First-principles data

3R-molybdenum diselenide (R3m, No. 160), freestanding sheet, 3 layers thick by r²SCAN+rVV10 -> calculated bandgap energy 1.02 eV [experiment: MoSe2 (R3m): optical gap 1.54 eV (nanostructure, 1 layer, photoluminescence)]
Hg2SeTe (Pmc21), (110) surface, 11.6 Å film by LDA -> calculated bandgap energy 0.28 eV
Mn3Sn (P63/mmc), (0001) surface, 8.5 Å film by r2SCAN -> calculated bandgap energy 0.00 eV
monoclinic ordered SnSe0.625S0.375 (Cm, No. 8) by HSE06 -> calculated bandgap energy 1.13 eV
monoclinic ScCu3In2O6 (C2/m, No. 12) by HSE06 -> calculated bandgap energy 2.41 eV
monoclinic TiGe2O6 (001) surface (C2, No. 5), 17.3 Å thick film by RPBE -> calculated bandgap energy 3.68 eV
monoclinic ordered Zr0.5Ti0.5O2 (010) surface (P2/c, No. 13), 11.0 Å thick film by PBE -> calculated bandgap energy 2.73 eV [experiment: bulk Zr0.5Ti0.5O2 (alloy, Pbcn): band gap 3.65 eV (diffuse reflectance at room temperature)]
Sb4SeTe5 (Cm), (010) surface, 8.5 Å film by PBE+D3(BJ) -> calculated bandgap energy 0.91 eV
rhombohedral ordered Zn0.75Cd0.25Te0.25Se0.75 (R3m, No. 160) by r2SCAN -> calculated bandgap energy 1.31 eV
rhombohedral bismuth (10-11) surface (R-3m, No. 166), 7.6 Å thick film by PBEsol -> calculated bandgap energy 0.00 eV [experiment: bulk Bi (R-3m): smallest direct gap 0.01 eV (semimetal, gap at L point, approximate)]
rucklidgeite (PbBi2Te4), freestanding sheet, 2 layers thick by rev-vdW-DF2 -> calculated bandgap energy 0.59 eV [experiment: PbBi2Te4 (R-3m): band gap 0.23 eV (an indirect gap, at 17 K, by angle-resolved photoemission, on a single crystal)]
rhombohedral bismuth triselenide (R-3m, No. 166), freestanding sheet, 3 layers thick by PBE+D3 -> calculated bandgap energy 0.40 eV [experiment: Bi2Se3 (tetradymite-type, 6 quintuple layers, R-3m): optical gap 0.5 eV (few layers, film, 6 layers, optical absorption)]